First-principles data

ZrMoN$_2$ in No. 164 was studied in PET-OMAD-S (machine-learned potential) (remark: without LO-TO splitting), where its highest zone-center phonon equals 840 cm-1.
MnFe2Ni9 in P4/mmm (+0.75% biaxial strain in the (001) plane) was studied in MEAM (force field), where its energy relative to the unstrained cell equals 1.011 meV/atom and its mean in-plane stress, positive in tension equals 1.897 GPa.
Si$_3$CO$_8$ in No. 5 was studied in SevenNet-0 (machine-learned potential), where its volume equals 12 Å³/atom.
ordered AlAs$_{0.5}$P$_{0.5}$ in No. 115 was studied in MACE-MPA-0 (machine-learned potential), where its volume equals 22 Å³/atom.
TaNb2C3 in Cm was studied in LAK (remark: doubtful: it includes the strain energy of another functional's geometry), where its formation energy equals -0.2 eV/atom.
Within DFT-LDA, WNbSi4 in C2/m is found to have a mean distance from the Nb site to its 10 nearest neighbours of 2.644 Å.
ordered AlAs$_{0.75}$Sb$_{0.25}$ in No. 8 ((010) biaxial strain, ε = +4.5%) was studied in DFT-LDA, where its hole mass (harmonic mean over directions) equals 0.179 m_e, its energy relative to the unstrained cell equals 41.36 meV/atom and its mean in-plane stress, positive in tension equals 5.882 GPa.
Within HSE, GeSi$_5$C$_6$ in No. 157 ((10$\bar{1}$0) biaxial strain, ε = +0.5%) is found to have a theoretical smallest direct gap of 3.230 eV.
Within GGA-PBE, Ru$_5$GeSi$_2$ in No. 10 ((100) biaxial strain, ε = -2%) is found to have a volume of 13 Å³/atom.
K$_2$SeBr$_6$ in No. 225 was studied in PBE+D3, where its volume equals 32 Å³/atom. Measurements on K2SeBr6 (Fm-3m) find a volume of 30.91 Å³/atom (diffraction).
Within GGA-PBEsol, double perovskite Ca$_2$TiSiO$_6$ ((001) biaxial strain, ε = +3%) is found to have an energy relative to the unstrained cell of 21.40 meV/atom and a mean in-plane stress, positive in tension of 10.69 GPa.
InGa3N4 in Cm (+1% biaxial strain in the (100) plane) was studied in GGA-PBE, where its longest distance from Ga to its first shell of neighbours equals 2.058 Å and its strain normal to the (100) plane equals -0.515 %.